Computed values

GaAlB2Sb4 in Pmm2 was studied in PBE0+SOC, where its theoretical smallest direct gap equals 0.987 eV.
Cu2ZnSnSe4 in I-42m (-2% biaxial strain in the (110) plane) was studied in r²SCAN, where its energy relative to the unstrained cell equals 6.712 meV/atom and its mean in-plane stress, positive in tension equals -2.368 GPa.
BeHgMgTe3 in Imm2 was studied in PBEsol, where its bulk modulus equals 45 GPa.
Within PBEsol, Bi2O3 in P-421c is found to have a volume of 16.9 Å³/atom. Experimentally, Bi2O3 (P-421c) has a volume of 16.91 Å³/atom (diffraction).